K3Ta3O6(BO3)2 (P-62m): theory against experiment

Density. Calculations give 5.54 g/cm³ with r²SCAN, 5.55 g/cm³ with HSE, 5.58 g/cm³ with r2SCAN+rVV10, 5.518 g/cm³ with GGA-PBEsol, 5.58 g/cm³ with r2SCANh and 5.39 g/cm³ with GGA-PBE. In the lab it is 5.61 g/cm³ (single crystal, measured density).

Band gap. Calculations give 3.85 eV with TASK, 2.73 eV with GGA-PBE, 4.08 eV with HSEsol, 5.73 eV with DD-RSH-CAM with spin-orbit coupling, 4.11 eV with mBJ, 3.25 eV with r²SCAN, 2.68 eV with LDA, 4.50 eV with B3LYP, 2.68 eV with GGA-PBEsol, 3.26 eV with r2SCAN+rVV10, 4.09 eV with r2SCANh, 4.23 eV with HSE and 5.36 eV with DD-r2SCANH with spin-orbit coupling. In the lab it is 4.1 eV (powder, solid-state synthesis, later study), 4.0 eV (tungsten bronze) and 4.2 eV (powder).

Lattice constant a. Calculations give 8.814 Å with r²SCAN and 8.806 Å with GGA-PBEsol. Experiment gives 8.782 Å (single crystal, 298 K, X-ray diffraction) and 8.782 Å (diffraction).